Computed values

With r²SCAN, we obtain for the (0001) surface of Ti3Ni4Zn [R-3m] (no spin) a surface energy of 1.83 J/m2.
Calculations on a (100) slab of cubic PdHg [P2_13, No. 198] with r²SCAN yield a surface energy of 0.81 J/m2.
Calculations on a (100) slab of orthorhombic SrBi2Ta2O9 [Cmc2_1, No. 36] with r²SCAN yield an adsorption energy of whole H2 in r2SCAN of -0.08 eV.
With G0W0@r2SCAN, we obtain for hexagonal RbSnIO6 [P6_322, No. 182] (start: r²SCAN) a least direct gap by G0W0 from r2SCAN of 5.40 eV and an excess of the least direct gap over the band gap by G0W0 from r2SCAN of 0.16 eV.
Calculations on triclinic La2MgMoO6 [P-1, No. 2] with r2SCAN+U yield a bulk modulus of 152 GPa.
Calculations on a Pd atom occupying an Al lattice site (Pd_Al) in mullite-type Bi2Al4O9 with the study of a defect (r2SCAN, against HSE06's band edges) yield a defect's formation energy in mid-gap, under the growth that favours it of 1.11 eV.
With r2SCAN+rVV10, we obtain for hexagonal CaZrNi2As2 [P6_3/mmc, No. 194] a density of 6.36 g/cm³, an energy above competing phases of -8 meV/atom, a cohesive energy of 4.99 eV/atom and a states at Fermi level of 0.35 per eV per atom.
With r²SCAN, we obtain for a (116) slab of tetragonal MnPt2 [I4_1/amd, No. 141] a work function of 5.04 eV.
With r²SCAN, we obtain for a (116) slab of tetragonal YMn2Si2 [I4/mmm, No. 139] a surface energy of 1.71 J/m2.
Calculations on orthorhombic CaZrO3 [Pnma, No. 62] with derived from a search for surface states (r2SCAN) (remark: may differ on a face or cut of like energy) yield a share of the crystal's semilocal gap that the face keeps of 78 %.
With HSE06, we obtain for orthorhombic Cs2Te [Pnma, No. 62] a theoretical least direct gap of 2.56 eV and a theoretical band gap with spin-orbit coupling of 2.40 eV. Experimentally, it has a band gap of 3.3 eV.
With r2SCAN, against HSE06's band edges, we obtain for a Fe atom occupying a Ga lattice site (Fe_Ga) in orthorhombic CuGaSeS [I2_12_12_1, No. 24] a defect's acceptor level, above the valence-band top of 1.03 eV and a defect's deepest level, from the nearer band edge of 0.72 eV.
With a hybrid's calculation of manganese's light (HSE06 ΔSCF on r2SCAN+U's structure, scaled to measurement), we obtain for tetragonal MgAl2SiN4 [I-42m, No. 121] an energy of Mn²⁺'s emission of 1.944 eV.
Calculations on tetragonal Tl2SbSe [P4/mmm, No. 123] with r2SCAN+rVV10 yield a theoretical band gap of 0.00 eV.
With r²SCAN, we obtain for a (123) slab of orthorhombic Ti5VRh6 [Immm, No. 71] a surface energy of 2.04 J/m2.
Calculations on interstitial Cu (Cu_i) in monoclinic ScGa3N4 [Cm, No. 8] with r2SCAN, against HSE06's band edges yield a defect's deepest level, from the nearer band edge of 0.67 eV.
Calculations on cubic Mg3HgO4 [Pm-3m, No. 221] with r²SCAN yield a mass that the first step gives off as O2 of 4.7 %.
Calculations on monoclinic Na2ZnSnO4 [Pc, No. 7] with HSE06 yield a theoretical least direct gap of 3.47 eV and a theoretical band gap with spin-orbit coupling of 3.47 eV.
Calculations on a neutral Cl vacancy (V_Cl) in trigonal MgZrCl6 [P-31c, No. 163] (Cl-rich growth conditions) with r2SCAN+rVV10 yield a defect formation energy of 4.10 eV.
Calculations on tetragonal La4SbTe7 [P-4m2, No. 115] with r²SCAN yield a volume of 32.1 Å³/atom.
Calculations on tetragonal Pb7HgTi8O24 [P4mm, No. 99] with B3LYP yield an energy of formation of -2.47 eV/atom.
With r²SCAN, we obtain for Ti3W2Re3 [Immm] a bulk modulus of 254 GPa.
Calculations on monoclinic Sr3Ga2O6 [P2_1/c, No. 14] with HSEsol yield a theoretical least direct gap of 4.56 eV, a density of 4.50 g/cm³ and an energy above competing phases of 49 meV/atom.
Calculations on a (20-1) slab of monoclinic In2Se5 [C2, No. 5] with r2SCAN+rVV10 yield an ionization energy of 5.51 eV.